Computed values

crystal, space group, system, measured, theory, remark, result
Ga3Al2Sb5, No. 8, "Pb replacing Ga (site 2 of 3), site fraction 1/9", -, DFT-PBEsol, -, ΔE_sub 1.11 eV
Co2NiSi6, No. 139, -, -, DFT-PBE, -, mean atomic volume 12.9 Å3/atom
Sc2GeSiO7, No. 8, -, -, DFT-PBEsol, doubtful, directionally averaged hole effective mass (harmonic mean) 2.916 m_e
In4NP2As, R3m, "(11-20) surface, 10.2 Å film", -, DFT-PBE, -, E_vac − E_VBM 5.02 eV
Hg2ZnSTe2, No. 44, "(010) surface plane, slab thickness = 4.4 Å", -, DFT-PBEsol, -, E_vac − E_VBM 4.76 eV
defect stannite ZnIn2Se4, I-42m, "(101) surface, 15.7 Å film", -, DFT-PBE, -, nearest-neighbor distance averaged over all atoms 2.514 Å; geometric slab thickness excluding atomic radii 14.65 Å; smallest interatomic separation 2.415 Å
monoclinic indium germanate, -, "(110) surface plane, slab thickness = 5.3 Å", -, HSE06@PBE, "doubtful: the step to a band edge, which was taken from another method's bands, may not hold here", E_vac − E_VBM 8.82 eV
gallium(III) arsenide, -, "(10-10)-oriented slab, approximately 10 Å thick", -, DFT (LDA), -, E_vac − E_VBM 5.13 eV
ZrMoSe2Te2, No. 156, -, -, rev-vdW-DF2, -, lattice constant a 3.571 Å; lattice parameter c 13.58 Å
nickel monoaluminide, No. 59, "(001) surface plane, slab thickness = 15.3 Å", -, PW91, -, N(E) within ~0.2 eV of E_F 0.580 states/eV per atom
LiAgCo2O4, No. 12, "(010) surface plane, slab thickness = 7.1 Å", -, DFT-PBEsol, -, work function 4.28 eV
Ga2SeS, No. 156, "isolated sheet, 3 monolayers", -, HSE06@PBE, -, computed band gap 2.31 eV
PtNiSi2, No. 31, "(100) surface plane, slab thickness = 3.5 Å", -, DFT-PBE, -, specific surface energy 1.41 J/m2
V4AlC3 MAX phase, -, -, "a = 2.93, c = 22.74 Å", DFT-PBE, -, lattice constant a 2.920 Å; lattice parameter c 22.78 Å
Ca3BN3, P4/mmm, "(110) surface, 7.6 Å film", -, DFT-PBE, -, specific surface energy 0.58 J/m2
TiN, P-6m2, "(11-20) surface, 8.6 Å film", -, DFT-PBEsol, doubtful, largest atomic spin magnetic moment 0.001 μB
Sn2SeTe, R-3m, "(11-20) surface, 8.7 Å film", -, DFT-PBEsol, -, specific surface energy 0.32 J/m2
Hf3Mo2WN6, No. 143, -, -, DFT-r2SCAN, doubtful: it includes the strain energy of another functional's geometry, formation energy referenced to the P-6 phases of HfWN2 and HfMoN2 -6.901 meV atom⁻¹
Sn2SiGe3, No. 44, -, -, PET-OMAD-S (machine-learned potential), -, formation energy per atom 0.07 eV/atom
NiBiP, Pca21, -, -, PET-OMat-S (machine-learned potential), -, mean atomic volume 18.5 Å3/atom
Li2TaNbO6, No. 146, "neutral vacancy on the Li sublattice (site 1 of 2), supercell of 40 atoms", -, DFT-PBE, -, average outward relaxation of the first-neighbor shell around the defect 0.106 Å; maximum host-atom displacement 0.133 Å
Ga2Al3P4As, No. 8, -, -, DFT-PBEsol, -, polycrystalline longitudinal elastic wave velocity v_l 6.590 km s⁻¹; shear sound speed (polycrystalline) 3.743 km s⁻¹; Debye temperature from elastic wave velocities 450.6 K
Na4Au2SbAs, No. 38, -, -, PET-OMat-S (machine-learned potential), -, mean atomic volume 25.0 Å3/atom
L12 Fe3Pt, -, -, volume 12.97 Å³/atom (diffraction), MEAM (force field), -, mean atomic volume 12.6 Å3/atom